DFT results

[LAK] matlockite-type BaFCl in P4/nmm, at 6 GPa: calculated VBM–CBM gap = 5.84 eV
[DFT (PBEsol)] rock-salt NaCl in Fm-3m, at 6 GPa: calculated VBM–CBM gap = 5.71 eV [lab value: NaCl (NaCl structure, Fm-3m) at ambient pressure: band gap = 8.6 eV]
[GW (G0W0 from PBE)] cubic TiPtSi in F4̄3m, cubic: calculated VBM–CBM gap = 1.32 eV
[GW (G0W0 from PBE)] zinc-blende boron phosphide: calculated VBM–CBM gap = 1.94 eV [lab value: band gap = 2.1 eV (zincblende, 300 K)]
[HSE06@PBE] rhombohedral NaSbN₂ in R3̄m, rhombohedral: calculated VBM–CBM gap = 2.77 eV
[GW (G0W0 from PBE)] half-Heusler YNiSb: calculated VBM–CBM gap = 0.89 eV
[RPBE] rhombohedral Ni₃Hf₂S₂ in R3̄m, rhombohedral: calculated VBM–CBM gap = 0.00 eV
[DFT (LDA)] trigonal Al₃PAs₂ in P3m1, trigonal, +2% biaxial strain parallel to (101̄0), zero out-of-plane strain: calculated VBM–CBM gap = 1.21 eV
[LDA (VWN)] cubic AgCu₂Ge in Fm3̄m, cubic: calculated VBM–CBM gap = 0.00 eV
[HSE06@PBE] antifluorite potassium selenide: calculated VBM–CBM gap = 3.02 eV
[hybrid DFT (HSE06)] rhombohedral BTO in R3m, rhombohedral: calculated VBM–CBM gap = 3.74 eV [lab value: BaTiO3 (tetragonal, P4mm): band gap = 3.3 eV]
[DFT (PBEsol)] tetragonal ordered In₀.₅Ga₀.₅N in P4̄m2, tetragonal, uniaxial [001] strain of +2.4%, laterally clamped: calculated VBM–CBM gap = 0.16 eV [lab value: In0.5Ga0.5N (alloy, wurtzite, P63mc): band gap = 1.75 eV (film, 295 K, optical absorption)]